Simulation summary

At the r2SCAN level, FeB-type TiSi (No. 62) shows a cell parameter a of 6.504 Å, a b-axis length of 3.635 Å and a lattice constant c of 4.988 Å. Experimentally, it has a = 6.55, b = 3.64, c = 4.99 Å (published cell of synthetic TiSi, on the paper's own axes). According to r2SCAN, Sb on the S site (site 3 of 4) in Cd$_6$ZnS$_4$Se$_3$ (No. 160) (1 in 12) has a cell parameter a of 4.186 Å, a lattice constant c of 72.97 Å, an average distance from the impurity site to the 4 nearest atoms of 2.764 Å and a relative change in mean atomic volume of 1.593 %. At the r2SCAN level, Si on the Ge site (4-fold site) in BaIrGe$_3$ (No. 107) (1 in 15) shows a cell parameter a of 4.550 Å, a lattice constant c of 10.23 Å, an average distance from the impurity site to the 4 nearest atoms of 2.594 Å and a relative change in mean atomic volume of -0.607 %. At the r2SCAN level, Bi on the Sn site in stannite Cu$_2$HgSnSe$_4$ (1 in 5) shows a cell parameter a of 5.867 Å, a lattice constant c of 11.59 Å, an average distance from the impurity site to the 4 nearest atoms of 2.792 Å and a relative change in mean atomic volume of 1.004 %. At the HSE06 level, F on the O site (next to 2 Sc) in La$_3$ScO$_6$ (No. 38) (1 in 18) shows a cell parameter a of 3.948 Å, a b-axis length of 9.481 Å, a lattice constant c of 8.398 Å, an average distance from the impurity site to the 2 nearest atoms of 2.111 Å and a relative change in mean atomic volume of 0.690 %. According to r2SCAN, Ir$_2$InO$_6$ (No. 162) has a cell parameter a of 5.155 Å, a lattice constant c of 4.556 Å, a crystallographic density D$_x$ of 9.425 g/cc, a mean distance to the closest neighbouring atom of 2.002 Å and a shortest interatomic contact of 1.979 Å. At the r2SCAN level, vanadium on the Ti site in epsilon-Ti$_2$N (No. 136) (12.5% V) shows a cell parameter a of 4.904 Å, a lattice constant c of 3.002 Å, an average distance from the impurity site to the 3 nearest atoms of 2.015 Å and a relative change in mean atomic volume of -1.950 %. According to HSE06, Mo on the Al site in MgAl$_2$O$_4$ spinel (1 in 16) has a cell parameter a of 8.122 Å, an average distance from the impurity site to the 6 nearest atoms of 2.089 Å and a relative change in mean atomic volume of 1.691 %. At the r2SCAN level, S on the As site (next to 3 Al and 1 In) in In$_4$Al$_3$As$_7$ (No. 44) (1 in 14) shows a cell parameter a of 4.211 Å, a b-axis length of 29.45 Å, a lattice constant c of 5.855 Å, an average distance from the impurity site to the 4 nearest atoms of 2.536 Å and a relative change in mean atomic volume of 0.029 %. According to r2SCAN, AgCu$_4$Al$_3$ (No. 51) has a cell parameter a of 8.487 Å, a b-axis length of 5.755 Å and a lattice constant c of 4.346 Å. According to PBEsol, CdZn$_2$S$_3$ (No. 8) has a cell parameter a of 6.725 Å, a b-axis length of 3.885 Å, a lattice constant c of 9.905 Å, a crystallographic density D$_x$ of 4.472 g/cc, a mean distance to the closest neighbouring atom of 2.350 Å and a mean interatomic distance between zinc and its 4 nearest neighbouring atoms of 2.347 Å. At the r2SCAN level, Cd on the Ca site (12-fold site) in Ca$_3$Pd$_9$B$_2$Ge (No. 147) (1 in 9) shows a cell parameter a of 5.795 Å, a lattice constant c of 8.726 Å, an average distance from the impurity site to the 12 nearest atoms of 2.882 Å and a relative change in mean atomic volume of -0.561 %. According to r2SCAN, SrLaIn (No. 194) has a cell parameter a of 5.700 Å and a lattice constant c of 7.398 Å. At the r2SCAN level, Cu on the Cd site in BeCdGe$_2$P$_4$ (No. 82) (1 in 5) shows a cell parameter a of 5.399 Å, a lattice constant c of 10.70 Å, an average distance from the impurity site to the 4 nearest atoms of 2.266 Å and a relative change in mean atomic volume of -1.947 %. According to r²SCAN+D3(BJ), Cl substituting for O (site 1 of 3) in IrS2O8 (C2/m) (1 in 24) (remark: doubtful) has a cell parameter a of 8.595 Å. At the r2SCAN level, Si on the Al site (next to 4 Al, 2 Mo and 6 Ti) in Ti$_4$MoAl$_3$ (No. 8) (1 in 15) shows a cell parameter a of 9.898 Å, a b-axis length of 9.176 Å, a lattice constant c of 2.826 Å, an average distance from the impurity site to the 12 nearest atoms of 2.794 Å and a relative change in mean atomic volume of -0.513 %. According to r2SCAN, Zn on the Pd site (site 2 of 3) in Hf$_3$Pd$_5$ (No. 123) (1 in 20) has a cell parameter a of 3.423 Å, a lattice constant c of 11.71 Å, an average distance from the impurity site to the 10 nearest atoms of 2.786 Å and a relative change in mean atomic volume of -0.086 %. According to r2SCAN, Tl on the In site in PdZnIn$_4$ (No. 123) (1 in 16) has a cell parameter a of 4.566 Å, a lattice constant c of 6.488 Å, an average distance from the impurity site to the 10 nearest atoms of 3.087 Å and a relative change in mean atomic volume of 0.788 %. At the r2SCAN level, Ru2NiB2 (P4/mbm) shows a cell parameter a of 5.362 Å and a lattice constant c of 3.350 Å. At the r2SCAN level, CuGaSiSe4 (I-4) shows a cell parameter a of 5.629 Å and a lattice constant c of 10.28 Å. At the r2SCAN level, In substituting for Mg in MgSc4Ag2Zn (R-3m) (1 in 4) shows a cell parameter a of 4.863 Å, a lattice constant c of 23.80 Å, an average distance from the impurity site to the 14 nearest atoms of 3.199 Å and a relative change in mean atomic volume of 0.008 %. At the r2SCAN level, Ge substituting for Si in Ca2Pd6Si (R-3m) (1 in 4) shows a cell parameter a of 5.786 Å, a lattice constant c of 16.38 Å, an average distance from the impurity site to the 6 nearest atoms of 2.408 Å and a relative change in mean atomic volume of 0.665 %. According to r²SCAN+D3(BJ), P on the As site (3-fold site) in As$_3$Se$_2$ (No. 166) (1 in 21) has a cell parameter a of 3.646 Å, a lattice constant c of 29.12 Å, an average distance from the impurity site to the 3 nearest atoms of 2.376 Å and a relative change in mean atomic volume of -0.353 %. According to r2SCAN, PbSnSeTe (No. 10) has a cell parameter a of 7.705 Å, a b-axis length of 4.446 Å, a lattice constant c of 7.715 Å, a crystallographic density D$_x$ of 7.098 g/cc, a mean distance to the closest neighbouring atom of 3.129 Å and a mean interatomic distance between tin and its 6 nearest neighbouring atoms of 3.113 Å.